Simulation summary

NaTl-type lithium aluminide | r2SCAN | directionally averaged bare plasma frequency 2.507 eV | directionally averaged resistivity–mean free path product 43.04 10⁻¹⁶ Ω m² | Poisson's ratio (Voigt–Reuss–Hill average) 0.181 | aggregate compressional wave velocity VP 7.699 km s⁻¹ | transverse elastic wave velocity in the polycrystal 4.803 km s⁻¹ | elastic-constant Debye temperature TD 625.9 K
B2 AlIr, -0.5% biaxial strain in the (001) plane | optB86b-vdW | directionally averaged bare plasma frequency 4.334 eV | basal-plane Drude plasma energy ħω_p 4.259 eV | c-axis Drude plasma frequency 4.480 eV | directionally averaged resistivity–mean free path product 23.45 10⁻¹⁶ Ω m² | resistivity–mean free path product in the basal plane 25.52 10⁻¹⁶ Ω m² | ρ × λ parallel to the c axis 20.18 10⁻¹⁶ Ω m²
gray antimony (Sb), at 1 GPa | r2SCAN | directionally averaged bare plasma frequency 2.605 eV | basal-plane Drude plasma energy ħω_p 2.976 eV | c-axis Drude plasma frequency 1.625 eV | directionally averaged resistivity–mean free path product 74.54 10⁻¹⁶ Ω m² | resistivity–mean free path product in the basal plane 58.19 10⁻¹⁶ Ω m² | ρ × λ parallel to the c axis 170.2 10⁻¹⁶ Ω m²
nickel carbide Ni2C (space group I4/mcm) | PBEsol | directionally averaged bare plasma frequency 2.906 eV | basal-plane Drude plasma energy ħω_p 3.243 eV | c-axis Drude plasma frequency 2.073 eV | directionally averaged resistivity–mean free path product 21.13 10⁻¹⁶ Ω m² | resistivity–mean free path product in the basal plane 16.91 10⁻¹⁶ Ω m²
Ag-In compound AgIn (space group P3m1) | PBEsol | directionally averaged bare plasma frequency 8.082 eV | basal-plane Drude plasma energy ħω_p 8.068 eV | c-axis Drude plasma frequency 8.111 eV | directionally averaged resistivity–mean free path product 9.349 10⁻¹⁶ Ω m² | resistivity–mean free path product in the basal plane 9.258 10⁻¹⁶ Ω m² | ρ × λ parallel to the c axis 9.539 10⁻¹⁶ Ω m²
In (indium) (space group I4/mmm), +3% shear strain between [001] and [100] | PW91 (remark: doubtful: the k-mesh, or the interpolation on it, may be too coarse) | directionally averaged bare plasma frequency 10.12 eV | directionally averaged resistivity–mean free path product 7.362 10⁻¹⁶ Ω m²; vs measured: unstrained In (I4/mmm): plasma energy = 10.9 eV (unrestricted Drude plus two-Lorentz fit)
VC2 (space group P6/mmm), on the lattice of VB2 | r2SCAN (remark: doubtful) | directionally averaged bare plasma frequency 8.621 eV | basal-plane Drude plasma energy ħω_p 8.677 eV | c-axis Drude plasma frequency 8.509 eV | directionally averaged resistivity–mean free path product 4.036 10⁻¹⁶ Ω m² | resistivity–mean free path product in the basal plane 3.918 10⁻¹⁶ Ω m² | ρ × λ parallel to the c axis 4.296 10⁻¹⁶ Ω m²
strontium tin antimonide SrSn2Sb2 (space group P-3m1) | PBEsol | directionally averaged bare plasma frequency 3.149 eV | basal-plane Drude plasma energy ħω_p 3.679 eV | c-axis Drude plasma frequency 1.640 eV | directionally averaged resistivity–mean free path product 23.54 10⁻¹⁶ Ω m² | resistivity–mean free path product in the basal plane 17.82 10⁻¹⁶ Ω m² | ρ × λ parallel to the c axis 65.67 10⁻¹⁶ Ω m²
AlB2-type titanium diboride | PBEsol (remark: doubtful) | directionally averaged bare plasma frequency 3.527 eV | basal-plane Drude plasma energy ħω_p 3.622 eV | c-axis Drude plasma frequency 3.329 eV | ρ × λ parallel to the c axis 28.88 10⁻¹⁶ Ω m²
D022 Pd3Nb, +1.2% shear strain between [001] and [110] | r2SCAN (remark: doubtful: the differences between the cells may be largely numerical noise or rounding) | directionally averaged bare plasma frequency 4.474 eV | directionally averaged resistivity–mean free path product 13.78 10⁻¹⁶ Ω m²
Cd-In compound CdIn2 (space group Fm-3m) | PBEsol | directionally averaged bare plasma frequency 7.875 eV | directionally averaged resistivity–mean free path product 10.03 10⁻¹⁶ Ω m² | Poisson's ratio (Voigt–Reuss–Hill average) 0.431 | aggregate compressional wave velocity VP 2.663 km s⁻¹ | transverse elastic wave velocity in the polycrystal 0.926 km s⁻¹ | elastic-constant Debye temperature TD 105.3 K
α-calcium, +2% biaxial strain in the (111) plane | PBEsol (remark: doubtful) | directionally averaged bare plasma frequency 3.954 eV | basal-plane Drude plasma energy ħω_p 4.088 eV